Computed values

ordered In0.6Ga0.4P0.6As0.4 (space group #44) by r2SCANh -> average volume per atom 24 Å³ per atom
Sc4Al2CN (space group #164) by AM05 -> computed Eg 0.0 eV
Y3As2Bi (space group P-3m1) by LDA (remark: doubtful: it includes the strain energy of another functional's geometry) -> ΔEf -1.4 eV per atom
MgTa2O6 (space group Imm2) by PBE0 -> average volume per atom 12 Å³ per atom; vs experiment: MgTa2O6 (P42/mnm): volume = 11.38 Å³/atom (diffraction)
RuB2 (space group #59), +1% (100) biaxial strain, out-of-plane dimension fixed by vdW-DF3-opt1 -> D(E) averaged from about 0.2 eV below to about 0.2 eV above EF 0.211 states/eV per atom, strain-induced change in total energy 4.002 meV atom⁻¹, mean in-plane stress σ∥ (positive = tensile) 7.469 GPa
Pd2Ag2Al (space group #139) by EAM (force field) (remark: doubtful: it relaxed to a cell whose proportions differ from the given one's by over 8%) -> compression modulus 126 GPa
ordered Sr0.5Ca0.5Si2 (space group #119) by PET-OMat-S (machine-learned potential) -> ΔEf -0.4 eV per atom
ordered Sn0.25Si0.75O2 (space group #12) by B3LYP -> computed minimum direct band gap 5.797 eV